First-principles data

Q: What does HSE06 give for VSn2PtS8 [P-3m1] (FM state)?
A: The magnetic moment per atom is 0.1 μB per atom.

Q: What does MS1 give for Fe5Ga [P4/mmm] (on the lattice of Fe5Si)?
A: The DOS near EF (about ±0.2 eV) is 0.655 states/eV per atom, the spin polarization near the Fermi level is -3.47 % and the largest atomic spin magnetic moment is 2.455 Bohr magnetons.

Q: What does HSE06 give for Al5GaP5As [Pmm2] (+4.5% [001]/[010] shear strain)?
A: The average electron effective mass is 0.32 m0.

Task: estimate the r2SCAN result for Zr3TaAl2C2 [P-3m1].
Answer: crystal density 6.684 g/cm^3, mean nearest-neighbour distance 2.439 angstrom, unit-cell edge length a 3.261 angstrom, unit cell dimension c 28.74 angstrom and mean distance d_avg of the 3 nearest atoms from the Zr site 2.279 angstrom

Task: estimate the PBEsol result for In3Ga2P2Bi3 [R3m].
Answer: enthalpy of formation 0.0 eV per atom

Q: What does LDA give for Au2Ag3NiIn2 [Amm2] (in the unit cell of Au2Cu3NiIn2)?
A: The DOS near EF (about ±0.2 eV) is 0.335 states/eV per atom.

Q: What does WC give for Rh [R-3m] (under 1.5 GPa)?
A: The DOS near EF (about ±0.2 eV) is 1.532 states/eV per atom and the mean Fermi velocity ⟨vF⟩ is 4.002 10⁵ m/s.

Task: estimate the HSE06 result for Li2TlAsS4 [I-42m] (ε_biax = +1.5% in the (100) plane).
Answer: volume per atom 23 Å³ per atom

Task: estimate the PBEsol result for Ru2Pt3Ag3 [Pmm2].
Answer: DOS near EF (about ±0.2 eV) 1.282 states/eV per atom, spin polarization near the Fermi level -14.09 % and largest atomic spin magnetic moment 1.111 Bohr magnetons

Task: estimate the vdW-DF2 result for Sn4Se5S3 [Pm] (remark: doubtful).
Answer: average electron effective mass 0.09 m0

Task: estimate the PBEsol result for MgBi2O6 [P-31m].
Answer: G_VRH 47.12 GPa, VRH Young's modulus 122.8 GPa, elastic constant C11 214.2 GPa, elastic constant C12 114.5 GPa and elastic constant C13 61.92 GPa

Task: estimate the SevenNet-0+D3(BJ) (machine-learned potential) result for Cd3Be2Se5 [Imm2].
Answer: volume per atom 23 Å³ per atom

Q: What does MACE-MPA-0 (machine-learned potential) give for Mg3Hg2Se2Te3 [Imm2]?
A: The volume per atom is 33 Å³ per atom.

Q: What does r2SCAN give for D022 NbPd3?
A: The volume per atom is 15 Å³ per atom.
Measurements on NbPd3 (I4/mmm) find a volume of 15.01 Å³/atom (diffraction).

Task: estimate the PBEsol result for AgLiAl2Te4 [I-4].
Answer: direction-averaged hole mass mh (harmonic mean) 0.371 m0

Q: What does r2SCAN+rVV10 give for Fe5Ni6Ge [C2/m]?
A: The DOS near EF (about ±0.4 eV) is 0.598 states/eV per atom, the spin polarization near the Fermi level is -49.61 % and the largest atomic spin magnetic moment is 3.025 Bohr magnetons.

Task: estimate the r2SCAN result for ErCoC [P42/mmc] (+1.6% strain along [100], no Poisson relaxation) (remark: doubtful: the cells may be in different spin or electronic states, so their differences needn't come from the stated change).
Answer: magnetic moment per atom 1.3 μB per atom

Task: estimate the PBEsol+DMFT result for TiMo5 [P-3m1].
Answer: maximum dynamically screened moment of a d shell in the paramagnetic state 0.088 Bohr magnetons, largest equal-time local magnetic moment of any d shell 1.760 Bohr magnetons and mass enhancement m*/m 1.102

Q: What does r2SCAN+SOC give for Mg4LaAl3 [P4/mmm]?
A: The volume per atom is 24 Å³ per atom.

Q: What does HISS give for RhCo2Ni2Al5 [P4/mmm]?
A: The DOS near EF (about ±0.2 eV) is 0.170 states/eV per atom, the G_VRH is 132.9 GPa, the VRH Young's modulus is 327.0 GPa, the elastic constant C11 is 355.7 GPa, the elastic constant C12 is 122.0 GPa and the elastic constant C13 is 130.2 GPa.

Task: estimate the r2SCAN result for TiNbNi2Zn2 [P-3m1] (ε_biax = +1.5% in the (0001) plane).
Answer: strain perpendicular to the (0001) plane -0.843 %

Q: What does r2SCAN give for Ca2SnMg2Se5 [I4mm]?
A: The volume per atom is 24 Å³ per atom.

Task: estimate the MACE-MPA-0 (machine-learned potential) result for Cu4ZnCdSi2S4Se4 [P1] (-0.5% axial strain in the [010] direction).
Answer: strain energy 0.107 meV atom⁻¹ and uniaxial stress (tension positive) -0.325 GPa

Task: estimate the PBEsol result for SrAuP [P63/mmc].
Answer: volume per atom 22 Å³ per atom

Q: What does PBEsol give for MnFeCo2Ge2 [Pmc21]?
A: The volume per atom is 12 Å³ per atom.

Task: estimate the PET-MAD-S 1.6 (machine-learned potential) result for Mo10Si6C [P-31m].
Answer: volume per atom 14 Å³ per atom

Q: What does r2SCAN50 give for Cd6STe5 [P3m1]?
A: The computed minimum direct band gap is 3.469 eV.

Task: estimate the PET-OMat-S (machine-learned potential) result for Rh2CoAgAl4 [R-3m].
Answer: enthalpy of formation -0.6 eV per atom

Task: estimate the HSE06 result for Ba2FePbO6 [Fm-3m] (under 3 GPa) (remark: not the ground state).
Answer: DOS near EF (about ±0.2 eV) 0.091 states/eV per atom, spin polarization near the Fermi level 100 % and largest atomic spin magnetic moment 3.640 Bohr magnetons

Q: What does vdW-DF-cx give for GeSbS [C2/m]?
A: The DOS near EF (about ±0.2 eV) is 0.186 states/eV per atom.

Task: estimate the MACE-MPA-0 (machine-learned potential) result for MgScTa [I4mm].
Answer: bulk modulus K 65 GPa

Task: estimate the HSE06+D3 result for C4H8N2O2Se [P-1] (-0.5% biaxial strain in the (010) plane).
Answer: computed minimum direct band gap 3.525 eV, direction-averaged hole mass mh (harmonic mean) 3.616 m0 and mean in-plane stress σ∥ (positive = tensile) -0.052 GPa